1. Er₃FeGe₃ in #63: PBE formation energy -0.66 eV/atom
2. W₂PtSi₅ in #123: PBEsol computed band gap 0.00 eV
3. 4H-ZnS in P63mc: PBEsol lattice constant a 3.786 Å, lattice constant c 12.40 Å, density 4.205 g/cm³, mean distance to the nearest neighbour 2.320 Å [experiment: a = 3.82, c = 12.48 Å (4H); ZnS (phase not stated): density 4.11 g/cm³ (Irtran-2)]
4. LaLuAl₂O₆ in #164: PBEsol volume 12.3 Å³/atom
5. delta-zirconium(II) hydride in #225: WC computed band gap 0.00 eV
6. TiTaN₂ in #156, (0001) in-plane biaxial strain of +0.8%: r2SCAN volume 12.7 Å³/atom
7. HfZr₃S₈ in #111, P = 1.5 GPa: PBE computed smallest direct gap 0.946 eV
8. HgMn₅Se₂Te₄ in #156: PET-OMat-S (machine-learned potential) lowest optical phonon at the zone centre (negative if imaginary) 17.58 cm⁻¹
9. Sc₅YN₆ in #12, +3% [100] uniaxial strain: PBEsol density of states within about 0.4 eV of the Fermi level 0.042 states/eV per atom, energy relative to the unstrained cell 10.62 meV/atom, uniaxial stress, positive in tension 9.240 GPa
10. In₂AlGaO₆ in #8, (001) in-plane biaxial strain of +0.8%: PBEsol volume 11.5 Å³/atom
11. LaYLu₂O₆ in #6: SevenNet-l3i5 (machine-learned potential) bulk modulus 134 GPa
12. YInN₂ in #166: r²SCAN+rVV10 (remark: doubtful: it includes the strain energy of another functional's geometry) formation energy -1.08 eV/atom
13. MnIn2O4 in Fd-3m, +1.5% biaxial strain in the (001) plane: PET-OMat-S (machine-learned potential) volume 14.0 Å³/atom
14. Ni₈CN in #225: LDA (remark: doubtful: it includes the strain energy of another functional's geometry) formation energy 0.11 eV/atom
15. BaAl₂HfO₆ in #123: r2SCAN hole mass (harmonic mean over directions) 2.015 m_e
16. MnAu in #12, (100) in-plane biaxial strain of -0.5%: PBE density of states within about 0.4 eV of the Fermi level 0.757 states/eV per atom, largest spin moment on one atom 3.615 μB [experiment: unstrained MnAu (CsCl type, tetragonally distorted at room temperature, P4/mmm): ordered moment 4.6 μB (for Mn, extrapolated to 0 K)]
17. alpha-Si3N4 in P31c, +2.4% biaxial strain in the (10-10) plane, other dimensions held: HSE06@PBE computed smallest direct gap 5.922 eV [experiment: unstrained Si3N4 (P31c): optical gap 5.6 eV (powder, diffuse reflectance edge)]
18. Ga5PAs4 in I-4: PET-OMat-S (machine-learned potential) lowest optical phonon at the zone centre (negative if imaginary) 86.36 cm⁻¹
19. GeSi2O6 in C2: PET-OMAD-S (machine-learned potential) (remark: without LO-TO splitting) highest zone-center phonon 1087 cm-1
20. YSc2In2N5 in Amm2: PBE computed band gap 0.58 eV
21. B2 TiZn in #221, (001) in-plane biaxial strain of -0.8%: PET-MAD-S 1.6 (machine-learned potential) volume 15.3 Å³/atom
22. SiGe in #119, (001) in-plane biaxial strain of -0.8%: Tersoff (force field) volume 21.1 Å³/atom
23. hexagonal lanthanum oxysulphide: PBEsol (remark: without LO-TO splitting) highest zone-center phonon 404 cm-1
24. MnFePt6 in P4/mmm, +3% biaxial strain in the (001) plane: WC magnetic moment 1.11 μB/atom